Calculated properties

[PW91] NbW3CrN5 [P3m1]: volume = 10.1 Å³ per atom
[PBE] orthorhombic WTiSi2 [Pmc2_1], +2% uniaxial strain along [001]: calculated band gap = 0.00 eV
[PBEsol] Ru3Co [Imm2]: magnetic moment = 0.17 μB per atom
[PBEsol] rhombohedral Ge2Si3C3Sn2 [R3m], +1% biaxial strain in the (0001) plane: strain normal to the (0001) plane = -0.402 %
[GW (G0W0@PBE)] orthorhombic ordered Cd0.5Zn0.5F2 [Cmmm], at 6 GPa: calculated smallest direct gap = 6.175 eV
[PBE] Co4ZnPb [P-6m2]: density of states within about 0.2 eV of the Fermi level = 1.581 states/eV per atom, spin polarisation near the Fermi level = -67.68 %, largest spin moment on one atom = 1.665 μB
[LDA] monoclinic ZrSnAs2I2 [P2/m], +3% biaxial strain in the (100) plane: density of states within about 0.2 eV of the Fermi level = 0.593 states/eV per atom
[r2SCAN+rVV10] tetragonal Pb2Al [I4/mmm]: density of states within about 0.2 eV of the Fermi level = 0.560 states/eV per atom
[revPBE] PbSiO3 [Pm-3m]: formation energy = -1.60 eV per atom; vs measured: PbSiO3 (phase not stated): formation enthalpy = -1145.7 kJ/mol (298 K)
[rev-vdW-DF2] rock-salt InN [Fm-3m]: volume = 13.1 Å³ per atom; vs measured: InN (P63mc): volume = 15.39 Å³/atom (diffraction)
[HSE06@PBE] orthorhombic ordered Hf0.25Zr0.75O2 [Amm2], -1% biaxial strain in the (010) plane: calculated band gap = 6.12 eV
[revPBE] tetragonal Sr2MnAlO6 [P4/mmm]: magnetic moment = 0.23 μB per atom
[PBEsol] alpha-tin: volume = 34.9 Å³ per atom; vs measured: volume = 34.19 Å³/atom (diffraction)
[B3LYP] wurtzite aluminum antimonide, +1.5% shear strain between [1-100] and [0001]: calculated band gap = 2.21 eV; vs measured: unstrained AlSb (zincblende, F-43m): band gap = 1.6 eV (0 K)
[LDA] orthorhombic In6Ga2Te7S [Amm2], at 3 GPa: volume = 25.7 Å³ per atom
[RPBE] monoclinic La3Ga2Al2Cl [Cm], +1.6% uniaxial strain along [010]: density of states within about 0.4 eV of the Fermi level = 0.421 states/eV per atom
[PBE] monoclinic Co2NiSn2S2 [C2/m], -2.25% biaxial strain in the (001) plane: calculated band gap = 0.00 eV
[PBE+D2] orthorhombic GeMoN2F4 [Amm2]: calculated band gap = 2.66 eV
[PBE] tetragonal ordered Mo0.5W0.5O3 [P4mm], -2.4% biaxial strain in the (001) plane (remark: doubtful: the gap is so narrow that the bands may be crossed or inverted): calculated band gap = 0.13 eV
[MACE-MPA-0 (machine-learned potential)] monoclinic AuAl2Bi2 [C2/c], -0.5% uniaxial strain along [001]: volume = 24.5 Å³ per atom
[PBEsol] orthorhombic Nb2Ti2CN3 [Cmmm], -0.75% uniaxial strain along [001]: lattice constant a = 6.125 Å, lattice constant b = 8.667 Å, lattice constant c = 3.034 Å, density = 6.918 g/cm³, mean distance to the nearest neighbour = 2.134 Å, shortest distance from N to its first shell of neighbours = 2.157 Å
[Tersoff (force field)] rhombohedral ordered Ge0.75Si0.25 [R-3m]: lowest optical phonon at the zone centre (negative if imaginary) = 76.30 cm⁻¹
[MACE-MPA-0 (machine-learned potential)] trigonal Ta5SiC6 [P31m]: volume = 12.6 Å³ per atom
[SCAN] tetragonal SmSbTe [P4/nmm]: density of states within about 0.2 eV of the Fermi level = 1.165 states/eV per atom, spin polarisation near the Fermi level = 56.17 %, largest spin moment on one atom = 5.267 μB
[PBEsol] trigonal YGaN2 [P3m1], +1.2% biaxial strain in the (0001) plane (remark: without LO-TO splitting): highest zone-center phonon = 620 cm⁻¹
[PBE+D3(BJ)] rhombohedral AlBiO3 [R-3], -1.2% biaxial strain in the (0001) plane: calculated smallest direct gap = 3.279 eV
[PBE] trigonal In2AlAs3 [P3m1]: density = 4.846 g/cm³, mean distance to the nearest neighbour = 2.583 Å, lattice constant a = 4.264 Å, lattice constant c = 20.95 Å, mean distance from the As site to its 4 nearest neighbours = 2.615 Å
[SevenNet-0 (machine-learned potential)] cubic trizinc diantimonide (Zn3Sb2) [Pn-3m]: volume = 26.0 Å³ per atom
[PBEsol] rhombohedral Co3SeSn2S [R3m]: volume = 15.5 Å³ per atom
[PBE+D3(BJ)] HfMo2ReS8 [P3m1], -4.5% uniaxial strain along [0001]: density of states within about 0.4 eV of the Fermi level = 0.276 states/eV per atom, spin polarisation near the Fermi level = 10.36 %, largest spin moment on one atom = 0.307 μB, energy relative to the unstrained cell = 10.65 meV/atom, uniaxial stress, positive in tension = -4.294 GPa
[optB88-vdW] rock-salt MgS [Fm-3m], +5.4% shear strain between [001] and [110]: electron effective mass = 0.35 electron masses
[PBEsol] hexagonal niobium nitride (NbN) [P6_3mc], at 3 GPa: density of states within about 0.2 eV of the Fermi level = 0.288 states/eV per atom, mean Fermi velocity = 3.278 10⁵ m/s